At the r2SCANh level, rhombohedral PbNb$_{2}$O$_{6}$ (space group R3m) shows a calculated smallest direct gap of 3.95 eV, a calculated band gap with SOC of 3.88 eV, a ρ of 6.59 g/cm³ and a signed distance to the hull of all other phases (positive above) of 7 meV/atom. As measured, it has a density of 6.48 g/cm³ (changbaiite).
At the ensemble Monte Carlo (on r2SCAN's valleys corrected by HSE06) level, MgIn2SiP4 (space group I-42m) (bands: hse06, direction: fastest, kelvin: 300, field: 100, length: 50) shows a MC-simulated electron mobility μ$_{n}$ along the applied field of 530 cm²/Vs.
According to r2SCAN+rVV10, GaIrSe$_{3}$ (space group Pnma) (temperature: 300) has a κ$_{ph}$ ∥ c (300 K, BTE, r2SCAN) of 5.46 W/m-K.
According to r2SCAN+D4, Zr$_{2}$Al$_{4}$C$_{5}$ (space group R-3m) has a volume of 12 Å3/atom. In the lab, Zr2Al4C5 (R3m) shows a volume of 11.86 Å³/atom (diffraction).
At the r2SCAN, with independent particles level, Ag$_{2}$CdGeO$_{4}$ (space group I-4) shows an imaginary part of the film's refractive index at 248 nm of 0.67 and a n$_{film}$(248 nm) of 2.14.
At the r2SCAN+rVV10 level, Cs$_{3}$VTe$_{4}$ (space group Pnma) shows a calculated volume deformation potential a$_{V}$ of the bandgap of 0.06 eV, a bandgap shift per unit pressure of -4.2 meV per GPa and a calculated direct-gap volume deformation potential a$_{V}$ of 0.06 eV.
According to r²SCAN, the (103) surface plane of KLa$_{2}$Sc$_{2}$Ru$_{2}$As$_{2}$O$_{5}$ (space group I4/mmm) has a vacuum work function of 2.7 eV.
At the r2SCAN+rVV10 level, the (100) surface plane of LuS$_{2}$ (space group P4/nmm) shows a γ$_{surf}$ of 0.7 J/m².
At the r²SCAN level, CaSnTe$_{2}$ (space group R-3m) shows a ρ of 5.22 g/cm³, a signed distance to the hull of all other phases (positive above) of 50 meV/atom and a cohesive energy of the solid of 3.52 eV per atom.
At the r2SCAN+rVV10 level, In$_{4}$PbBi$_{3}$ (space group P4mm) shows a magnetic moment per atom of 0.0 μB per atom.
According to r²SCAN, Ta2BN (space group Cmcm) has an elastic shear modulus of 197 GPa and an E of 492 GPa.
According to Ziman's formula (on r2SCAN's electron-phonon coupling, with PBEsol's spin-orbit correction), ordered NiSb$_{0.5}$As$_{0.5}$ (space group P-6m2) (spin-orbit: if heavy) has a phonon-limited TCR at 300 K (r2SCAN, including any SOC correction) of 0.352 % per K.
According to r2SCAN+rVV10, ordered Hg$_{0.5}$Zn$_{0.5}$Br$_{2}$ (space group R-3m) has a magnetic moment per atom of 0.0 μB per atom.
At the DD-r2SCANH with spin-orbit coupling level, CuZn$_{2}$GaSe$_{4}$ (space group I-4) shows a calculated band-gap energy of 1.7 eV.
According to r²SCAN, Pd$_{6}$Te (space group R-3m) has a magnetic moment per atom of 0.0 μB per atom.
According to r²SCAN, Pt$_{2}$Si (space group P-62m) has an elastic shear modulus of 33 GPa and an E of 95 GPa.
According to r2SCAN+rVV10, the (110) surface plane of KGeNbO$_{5}$ (space group P-1) has an ionization potential (IP) of 6.2 eV.
According to HSE06, three-layer Aurivillius La$_{2}$Bi$_{2}$Ti$_{3}$O$_{12}$ (remark: without LO-TO splitting) has a highest Γ-point phonon frequency of 871 1/cm.
At the phonons alone in r2SCAN, at 300 K level, Pd$_{2}$B (space group Pnnm) shows an electron MFP at 300 K (r²SCAN, incl. SOC correction if any) of 11.7 nm and a ρ$_{ph}$(300 K) from r2SCAN with any SOC correction of 11.20 μΩ·cm.
At the r²SCAN level, BaAl4SnTe8 (space group C2) shows an E$_{f}$ of -0.8 eV per atom.
At the r²SCAN level, the (100) surface of Sr2Ir3O8 (space group C2/m) shows an ionization potential (IP) of 2.0 eV.
At the HSE06 level, CsW$_{2}$(NO$_{2}$)F$_{14}$ (space group P-1) shows a calculated band-gap energy of 5.7 eV.
According to HSE06, BiBO3 (space group R-3c) has a calculated band-gap energy of 3.7 eV.
According to r²SCAN, L12 Fe$_{3}$Al has a maximum local magnetic moment of 2.58 μ_B, a saturation magnetisation μ_0M_s of 1.74 T, a magnitude of the spin polarisation of the Fermi-level density of states of 47 % and an E(lowest non-FM order) − E(FM) of 136 meV per magnetic atom. Experiment gives Fe3Al (Fm-3m) an ordered moment of 2.18 μB (for Fe) and a saturation magnetisation of 1.1 T (293 K).
According to r²SCAN, the (11-20) surface plane of Pb$_{3}$Sb$_{4}$O$_{9}$ (space group R3) has a γ$_{surf}$ of 0.2 J/m².
According to AMSET without the carriers' screening of phonons (r2SCAN's bands fitted to HSE06's, with spin-orbit coupling), Ag$_{3}$Au$_{3}$Ge$_{4}$Si$_{6}$P$_{12}$ (space group R3m) (temperature: 900, bands: hse06, carriers: holes, doping: 19) has a Fröhlich scattering fraction for holes in the impurity-free crystal at 900 K of 76 %, a hole POP scattering rate at 900 K (undoped crystal) of 45.7 per ps, a p-type conductivity at p = 10¹⁹ cm⁻³ and 900 K (AMSET) of 67 S/cm and a Seebeck coefficient calculated with AMSET at 900 K and a hole concentration of 10¹⁹ cm⁻³ of 453 uV/K.
According to r²SCAN, Sn3Ge (space group P-4m2) has a ρ of 5.55 g/cm³, a signed distance to the hull of all other phases (positive above) of 40 meV/atom, a cohesive energy of the solid of 3.38 eV per atom and a DOS at the Fermi level of 0.04 per eV per atom.
At the PBEsol level, SrPd2Sn (space group R-3m) shows a calculated band-gap energy of 0.0 eV.
At the r²SCAN level, Zn2ScAlO5 (space group P63/mmc) shows an elastic shear modulus of 65 GPa and an E of 174 GPa.
According to r²SCAN, LaOBr (space group P4/nmm) has a ρ of 5.94 g/cm³, a signed distance to the hull of all other phases (positive above) of -161 meV/atom and a cohesive energy of the solid of 6.00 eV per atom. As measured, it has a density of 6.11 g/cm³ (PbFCl type, X-ray density from lattice constants, X-ray diffraction).
At the HSE06 level, ordered In$_{0.2}$Ga$_{0.8}$N (space group I-4) shows a calculated smallest direct gap of 2.35 eV, a ρ of 6.37 g/cm³ and a signed distance to the hull of all other phases (positive above) of 46 meV/atom. Measurements on In0.2Ga0.8N (alloy, P63mc) find a band gap of 2.58 eV (film, 51 nm, band-edge photoluminescence peak).
At the r²SCAN level, La3RhO7 (space group Cmcm) shows a volume of 14 Å3/atom.